Computed values

Q: What does r2SCAN+U give for RbPdCrF₆ (Amm2, #38)?
A: The largest local moment is 2.42 Bohr magnetons, the spontaneous magnetization is 0.00 T and the energy advantage of parallel spin alignment over the best alternative arrangement is -83 meV per magnetic atom.

Q: What does DFT (r2SCAN) give for GaAlN2 (R-3m)?
A: The total magnetic moment per atom is 0.00 Bohr magnetons per atom.

Q: What does r2SCAN+U give for InTiO₃ (R3̄, #148) (spin-unpolarized)?
A: The calculated minimum vertical gap between the valence and conduction bands is 3.45 eV.

Task: estimate the r2SCAN+rVV10 result for Li4Ag2In (C2/m).
Answer: average volume per atom 16.7 A^3/atom

Q: What does r2SCAN+U give for manganese(III) fluoride (I4/mcm, #140)?
A: The largest local moment is 3.47 Bohr magnetons, the spontaneous magnetization is 0.84 T, the Fermi-level spin polarization magnitude is 100 % and the energy advantage of parallel spin alignment over the best alternative arrangement is 123 meV per magnetic atom.
When MnF3 (monoclinic, C2/c) is measured, the ordered moment is 4 μB (for Mn, neutron diffraction).

Task: estimate the r2SCAN+U result for Fe₃O₂F₅ (Cc, #9).
Answer: average volume per atom 11.2 A^3/atom

Q: What does PBE+U give for CoFeO2 (C2/m)?
A: The largest local moment is 3.34 Bohr magnetons, the spontaneous magnetization is 0.00 T and the energy advantage of parallel spin alignment over the best alternative arrangement is -71 meV per magnetic atom.

Q: What does DFT (r2SCAN) give for RuSF₃ (Cc, #9)?
A: The density is 4.26 g/cc, the E_compound − E_competing phases is 188 meV/atom and the cohesion energy is 3.80 eV atom⁻¹.

Task: estimate the DFT (r2SCAN) result for W₂Ni₃B (P6₃/mmc, #194).
Answer: modulus of rigidity (G) 123 GPa and tensile modulus 324 GPa

Task: estimate the DFT (r2SCAN) result for ordered Zr₁.₅Ti₀.₅Ni (Fmm2, #42).
Answer: occupied Ni d-band width (central 80% of states) 2.03 eV

Task: estimate the DFT (r2SCAN) result for Ba₂Cr₃As₂O₂ (I4/mmm, #139).
Answer: average volume per atom 19.2 A^3/atom

Task: estimate the r2SCAN+rVV10 result for NaCl-type indium monotelluride.
Answer: average volume per atom 29.7 A^3/atom
In experiments on it, the volume is 29.22 Å³/atom (diffraction).

Q: What does hybrid DFT (HSE06) give for AgGaI₄ (P4̄2c, #112)?
A: The calculated E_gap is 2.50 eV.

Q: What does r2SCAN+rVV10 give for Be₃O₂F₂ (Pmc2₁, #26)?
A: The density is 2.89 g/cc, the E_compound − E_competing phases is 33 meV/atom and the cohesion energy is 5.94 eV atom⁻¹.

Task: estimate the HSEsol result for NaLiMg3Te4 (P-43m).
Answer: total magnetic moment per atom 0.00 Bohr magnetons per atom

Q: What does RPBE give for CaNi3In2 (P6/mmm) (compare: mixture)?
A: The bandgap computed using the RPBE functional is 0.00 eV.

Q: What does r2SCAN+U give for LiFeCl₄ (Fdd2, #43)?
A: The formation enthalpy is -1.34 eV atom⁻¹.

Task: estimate the DFT (r2SCAN) result for spinel magnesium scandium selenide.
Answer: density 4.10 g/cc, E_compound − E_competing phases -6 meV/atom and cohesion energy 4.67 eV atom⁻¹

Task: estimate the DFT (r2SCAN) result for CsInTe₂ (I4/mcm, #140).
Answer: modulus of rigidity (G) 10 GPa and tensile modulus 24 GPa

Q: What does r2SCAN+rVV10 give for RbAuTe (Pmma, #51)?
A: The energy released on O₂ uptake is 3.76 eV per molecule and the gravimetric O₂ uptake in the first step is 3.9 %.

Q: What does r2SCAN+U+rVV10 give for PbFeU₆O₁₆ (Imm2, #44) (remark: the magnetic order is undecided)?
A: The total magnetic moment per atom is 0.50 Bohr magnetons per atom.

Q: What does r2SCAN+rVV10 give for Tl₂HgSb₂Te₅ (P3m1, #156)?
A: The average volume per atom is 33.7 A^3/atom.

Q: What does a learned potential, in random cells that it relaxed and DFT didn't give for Pd2GaSn (P21/m) (pair: Ga Sn)?
A: The E_ord (MLIP energies, cells relaxed with the MLIP and not DFT) is 3 meV/atom.

Task: estimate the r2SCAN+U result for LiV₂O₅ (Cmcm, #63).
Answer: density 3.74 g/cc and E_compound − E_competing phases 68 meV/atom